DFT results

formula & space group & case & observed & theory & remark & result \\
\hline
Ba2Pb2Sb2O & #139 & - & - & N12 & - & min. optical phonon freq. at Γ (imag. as negative) -80.65 cm-1 \\
Hg4ZnTe5 & R-3m & - & - & r2SCAN meta-GGA & - & average DOS within approximately ±0.2 eV of the Fermi level 0.514 states/eV per atom \\
CrFe3Te4 & P-43m & - & - & DFT (PBEsol) & - & E_form 0.16 eV/atom \\
SnGe3Si6 & Imm2 & +2.25% shear strain between [001] and [010] & - & HSE06 hybrid DFT & - & mean nearest-neighbor separation 2.399 Å; shortest bond length from Ge to its first coordination sphere 2.392 Å; maximum distance from Ge to its first-shell neighbors 2.589 Å \\
Co6GaAl5 intermetallic & #65 & ε_biax = -0.5% in the (001) plane & - & DFT (PBEsol) & - & average DOS within approximately ±0.4 eV of the Fermi level 0.511 states/eV per atom; total energy per atom referenced to zero strain 0.549 meV/atom; avg. in-plane stress (+ = tension) -1.508 GPa \\
CoAg4Cu3 intermetallic & #156 & ε_biax = +0.75% in the (10-10) plane & - & DFT (PBEsol) & - & average DOS within approximately ±0.2 eV of the Fermi level 0.506 states/eV per atom; spin polarization near the Fermi level -41.54 %; maximum spin magnetic moment on a single atom 1.778 μB; total energy per atom referenced to zero strain 0.720 meV/atom; avg. in-plane stress (+ = tension) 1.362 GPa \\
La2Ir3CuGa4 & P-4m2 & -2% biaxial strain in the (110) plane & - & DFT (PBEsol) & doubtful & total energy per atom referenced to zero strain 3.342 meV/atom \\
hexagonal Laves phase Mn2Co3Ge & #194 & ε_biax = -0.5% in the (11-20) plane & - & r2SCAN meta-GGA & - & out-of-plane strain ε_⊥ for the (11-20) orientation 0.338 % \\
CAsF5N2OS2 & #14 & - & volume 14.87 Å³/atom (diffraction) & SevenNet-0+D3(BJ) (machine-learned potential) & - & atomic volume 14.1 Å^3/atom \\
Sc2Ni9Ga intermetallic & #123 & ε_biax = +2.4% in the (001) plane & - & HSEsol & doubtful & total energy per atom referenced to zero strain 8.162 meV/atom; avg. in-plane stress (+ = tension) 4.332 GPa \\
In3TeSeS2 & P-1 & P-1 order with 80% unlike pairs & - & MS0 & - & theoretical energy gap 0.00 eV \\
La2NiSi3 & P-62m & - & - & PET-OMat-S (machine-learned potential) & - & atomic volume 20.7 Å^3/atom \\
ordered Mg0.5Hg0.5Te & #15 & - & - & MACE-MPA-0+D3(BJ) (machine-learned potential) & - & E_form -0.41 eV/atom \\
CaAu2 intermetallic & #191 & - & - & OFR2 & - & average DOS within approximately ±0.2 eV of the Fermi level 0.295 states/eV per atom \\
TiMnAu4Zn2 intermetallic & #123 & - & - & r2SCAN meta-GGA & - & D_calc 13.09 g/cc; mean nearest-neighbor separation 2.755 Å; length of lattice vector a 4.581 Å; lattice parameter c 6.174 Å; ⟨d_NN⟩ (Ti site, 8-fold coordination) 2.749 Å \\
C8H10N2 & #14 & - & - & r2SCAN+D3(BJ) & - & shortest bond length from C to its first coordination sphere 1.091 Å; maximum distance from C to its first-shell neighbors 1.155 Å \\
CoNiCuAl2 intermetallic & #156 & - & - & HLE17 & - & average DOS within approximately ±0.2 eV of the Fermi level 0.526 states/eV per atom \\
In2GaYN4 (indium gallium yttrium nitride) & #38 & - & - & r2SCAN meta-GGA & - & D_calc 6.069 g/cc; mean nearest-neighbor separation 2.065 Å; length of lattice vector a 3.510 Å; unit cell dimension b 7.125 Å; lattice parameter c 9.723 Å; ⟨d_NN⟩ (Y site, 4-fold coordination) 2.206 Å \\
Hf4FeCuP2 (hafnium iron copper phosphide) & #6 & - & - & PET-OMat-S (machine-learned potential) & - & E_form -0.80 eV/atom \\
RbCuWO4 & I-4 & -3% biaxial strain in the (001) plane & - & DFT (PBEsol) & - & theoretical E_g (direct) 1.972 eV \\
Ni7Au2 intermetallic & #162 & - & - & GAM & - & magnetic moment per atom 0.51 Bohr magnetons per atom \\
Y2Pt intermetallic & #62 & +2% biaxial strain parallel to (100), zero out-of-plane strain & - & r2SCAN meta-GGA & - & average DOS within approximately ±0.4 eV of the Fermi level 0.904 states/eV per atom; total energy per atom referenced to zero strain 10.07 meV/atom; avg. in-plane stress (+ = tension) 3.111 GPa \\
ZrTaSTe3 & P3m1 & - & - & r2SCAN meta-GGA & doubtful: it includes the strain energy of another functional's geometry & E_form -0.83 eV/atom \\
GeSeTe & P1 & - & - & r2SCAN+D3(BJ) & - & theoretical E_g (direct) 0.367 eV \\
Ir2Ta intermetallic & #62 & - & - & N12 & - & atomic volume 15.1 Å^3/atom \\
Ni2S3 (nickel sulfide) & #148 & - & - & DFT-LDA & - & average DOS within approximately ±0.2 eV of the Fermi level 0.642 states/eV per atom \\
3R-WS2 & R3m & +3% shear strain between [1-100] and [11-20] & - & rev-vdW-DF2 & doubtful & electron band mass 0.56 mₑ \\
Co5Ge & Cmmm & - & - & MACE-MPA-0 (machine-learned potential) & - & bulk modulus K 184 GPa \\
Mn3Co2Pt3Ni4 intermetallic & #10 & [100], [010] shear strain component = +3.38% & - & DFT (PBEsol) & - & magnetic moment per atom 1.27 Bohr magnetons per atom \\
Au5GaP (gold gallium phosphide) & #123 & - & - & DFT (PBEsol) & - & min. optical phonon freq. at Γ (imag. as negative) 35.87 cm-1 \\
HgZnSTe & R3m & - & - & DFT (PBEsol) & - & bulk modulus K 55 GPa \\
Ti2Mo5 intermetallic & #166 & - & - & LAK & - & average DOS within approximately ±0.2 eV of the Fermi level 0.751 states/eV per atom \\